Simulation summary

Sr2ZrTiO6 (space group I4/m), +3% biaxial strain in the (110) plane; DFT (PBE); computed minimum vertical band gap: 2.483 eV
BaCaZr2O6 (space group Fm-3m); DFT-LDA; average electron effective mass: 0.48 m_0
ordered WSe0.75Te1.25 (space group Pm), +1% biaxial strain in the (001) plane; optB88-vdW; average volume per atom: 25.6 A^3/atom
ordered In0.5Al0.5P (space group P-4m2), -0.8% biaxial strain in the (001) plane; PW91; lowest ω_opt(Γ) (< 0 if imaginary): 99.30 cm⁻¹
Fe2Co2PtNi (space group Amm2); vdW-DF; average DOS within approximately ±0.4 eV of the Fermi level: 0.937 states/eV per atom; DOS spin polarization near EF: -59.75 %; maximum site-projected spin moment: 2.817 μB
Al2PAs (space group P3m1); DFT (PBEsol) (remark: without LO-TO splitting); highest-frequency Γ mode without LO–TO splitting: 456 cm⁻¹
rock-salt cadmium selenide, +3.6% uniaxial strain along [111]; DFT (PBE) (remark: without LO-TO splitting); highest-frequency Γ mode without LO–TO splitting: 77 cm⁻¹ [experiment: unstrained CdSe (phase not stated): zone-centre TO phonon = 20.9 meV (mode labelled Gamma15)]
Na2La2Si3O10 (space group I4/mmm), -2.4% biaxial strain in the (001) plane; DFT (PBE); orientationally averaged effective hole mass (harmonic average): 1.179 m_0
marcasite-type ruthenium diarsenide, +2.4% biaxial strain in the (001) plane; PW91 (remark: without LO-TO splitting); highest-frequency Γ mode without LO–TO splitting: 270 cm⁻¹
4H-germanium, +2.4% biaxial strain in the (0001) plane; Tersoff (force field) (remark: without LO-TO splitting); highest-frequency Γ mode without LO–TO splitting: 322 cm⁻¹ [experiment: unstrained Ge (diamond type, Fd-3m): highest zone-centre phonon = 301 cm⁻¹ (Raman scattering)]
ditungsten nitride (W2N) (space group R-3m); DFT (PBEsol); average DOS within approximately ±0.2 eV of the Fermi level: 0.541 states/eV per atom; average Fermi velocity: 4.104 10⁵ m/s
strontium aluminum niobate (Sr2AlNbO6) (space group P4/mmm); DFT (PBEsol); c33: 289.8 GPa; c44: 109.5 GPa; Hill-averaged Poisson ratio: 0.235; vL (polycrystal): 7.773 km/s; transverse sound velocity vt of the polycrystalline aggregate: 4.577 km/s; Debye temperature from elastic constants: 660.7 K
water (H2O) (space group P42nm); HSE06@PBE; computed band gap Eg: 7.29 eV [experiment: H2O (ice, P63/mmc): optical gap = 7.4 eV (ultraviolet absorption edge)]
Co8Si3Ge (space group Pm), no spin; DFT (PBEsol); computed band gap Eg: 0.00 eV
Na3NbO8 (space group I-42m); DFT-LDA (remark: doubtful: it includes the strain energy of another functional's geometry); formation energy from the elements: -1.59 eV atom⁻¹
Co5Cu3 (space group P-6m2), +2.4% biaxial strain in the (0001) plane, other dimensions held; DFT (PBE); average DOS within approximately ±0.2 eV of the Fermi level: 0.836 states/eV per atom; DOS spin polarization near EF: -60.41 %; maximum site-projected spin moment: 1.788 μB; ⟨σ∥⟩ (tension positive): 8.998 GPa
gallium selenide (GaSe), 2D sheet, +0.8% biaxial strain in its plane; DFT (PBEsol) (remark: without LO-TO splitting); highest-frequency Γ mode without LO–TO splitting: 309 cm⁻¹
calcium fluoride (CaF2) (space group P42/mnm); r2SCAN meta-GGA; average high-frequency dielectric constant: 2.029; directionally averaged long-wavelength refractive index: 1.424; birefringence n∥ − n⊥ relative to the optic axis: 0.032 [experiment: CaF2 (Fm-3m): size of the birefringence = 0.0025 (evaporated film, from columnar microstructure, optic axis normal to film); CaF2 (fluorite, Fm-3m): electronic permittivity = 2.05 (300 K, FT-IR reflectivity and transmittance with Lorentz fit), refractive index = 1.4339 (at 589 nm)]
In3AlPAs3 (space group R3m); DFT-LDA (remark: doubtful: the gap is so narrow that the bands may be inverted); orientationally averaged effective hole mass (harmonic average): 0.062 m_0
TiW (space group Cmmm), -1.5% uniaxial strain along [010]; DFT (PBEsol); lowest ω_opt(Γ) (< 0 if imaginary): 153.0 cm⁻¹
LuEu2Rh2Si3 (space group Cmcm); PBE+U; maximum site-projected spin moment: 6.710 μB
ordered CdS0.5Se0.5, 2D sheet; DFT (PBEsol); ionization energy: 4.92 eV
face-centered cubic gold; DFT (PBE); bulk modulus K: 141 GPa [experiment: bulk modulus = 173.2 GPa (298 K, isothermal)]
Au4CuAl5 (space group P-6m2); DFT (PBE); computed band gap Eg: 0.00 eV
Hf2RuNi (space group Immm); DFT (PBEsol) (remark: doubtful: it includes the strain energy of another functional's geometry); energy per atom referenced to the P4/mmm atomic arrangement: 18.58 meV atom⁻¹
TiTaNbN3 (space group Imm2), +3.6% biaxial strain in the (010) plane; r2SCAN meta-GGA; average volume per atom: 10.9 A^3/atom
ordered Ge0.5Sn0.5O2 (space group Cmmm), -3% uniaxial strain along [010]; DFT-LDA; lowest ω_opt(Γ) (< 0 if imaginary): 112.3 cm⁻¹
RuCo2PdSi8 (space group P4/mmm), at 2 GPa; vdW-DF; average DOS within approximately ±0.4 eV of the Fermi level: 0.326 states/eV per atom
ordered Ga0.5Al0.5As (space group P3m1); DFT (PBE); average volume per atom: 23.7 A^3/atom
ordered Hf0.25Zr0.75O2 (space group P-4m2), +0.8% biaxial strain in the (110) plane; DFT (PBEsol); average volume per atom: 11.2 A^3/atom
Sn2ZnO3, 2D sheet, +4% biaxial strain in its plane; vdW-DF-C09 (remark: doubtful: it relaxed to a cell whose proportions differ from the given one's by over 8%); strain energy: 22.28 meV atom⁻¹; mean in-plane 2D stress (positive = tensile): 2.280 N/m
Sn2CdZnO4 (space group P4/mmm); MACE-MPA-0 (machine-learned potential); lowest ω_opt(Γ) (< 0 if imaginary): -314.8 cm⁻¹